Calculated properties

| Crystal | Symmetry | Case | Theory | Remark | Result | measured |
|---|---|---|---|---|---|---|
| YAl<sub>2</sub>Ge<sub>2</sub> | P-3m1 | substitutional bismuth on the germanium site, sublattice concentration 1/12 | DFT (PBEsol) | - | density of states within about 0.4 eV of the Fermi energy 0.328 states/eV per atom | - |
| (001)-oriented C11b WSi<sub>2</sub> surface | - | thickness t = 3.9 Å | DFT (PBE) | - | density of states within about 0.2 eV of the Fermi energy 1.089 states/eV per atom | - |
| Rb2GeSe3 | C2/m | - | DFT (PBE) | - | calculated largest energy gap near the Fermi level 1.479 eV; calculated E<sub>LUMO</sub> − E<sub>HOMO</sub> 1.479 eV | - |
| HfTa<sub>2</sub>C<sub>3</sub> | P2/m | substitutional silicon on the carbon site (site 2 of 4), with 16.7% silicon | SCAN | - | density of states within about 0.4 eV of the Fermi energy 0.281 states/eV per atom | - |
| MnBi<sub>2</sub>Se<sub>2</sub>Te<sub>2</sub> | R-3m | - | HSE06 hybrid DFT | - | calculated electronic band gap 1.2 eV | - |
| RuNiGe<sub>4</sub> | R-3m | neutral antisite ruthenium on the nickel sublattice, 24-atom supercell, elemental reference states | MACE-MPA-0 (machine-learned potential) | - | ΔE<sub>f</sub> 0.3 eV | - |
| ordered PbS<sub>0.8</sub>Se<sub>0.2</sub> | Immm | - | DFT (PBEsol) | - | calculated E<sub>LUMO</sub> − E<sub>HOMO</sub> 0.109 eV | - |
| ordered W<sub>0.5</sub>Mo<sub>0.5</sub>S<sub>0.25</sub>Se<sub>1.75</sub> | Pm | - | r²SCAN+D3(BJ) | - | a-axis lattice constant 5.685 Å; cell parameter along the b axis 3.283 Å; c lattice constant 12.98 Å | - |
| CuCrS2 | R3m | - | DFT-LDA | - | largest local spin magnetic moment μ<sub>spin</sub> 3.101 μB | ordered moment = 2.37 μB (for Cr, by neutron diffraction) |
| ordered Ge<sub>1.5</sub>Si<sub>1.5</sub>N<sub>4</sub> | C2 | substitutional aluminum on the silicon site (site 2 of 2), sublattice concentration 1/6 | DFT-LDA | doubtful: it includes the strain energy of another functional's geometry | substitutional energy 1.0 eV | - |
| In<sub>2</sub>AlP<sub>2</sub>Sb | P-3m1 | - | DFT-LDA | - | density of states within about 0.4 eV of the Fermi energy 0.368 states/eV per atom | - |
| (11-20)-oriented SnGe<sub>2</sub> surface | P3m1 | hydrogen-terminated film, 4.2 Å thick | DFT (PBEsol) | - | nucleus-to-nucleus film thickness excluding hydrogen atoms 2.207 Å; minimum pair distance r<sub>min</sub> (H atoms omitted) 2.429 Å | - |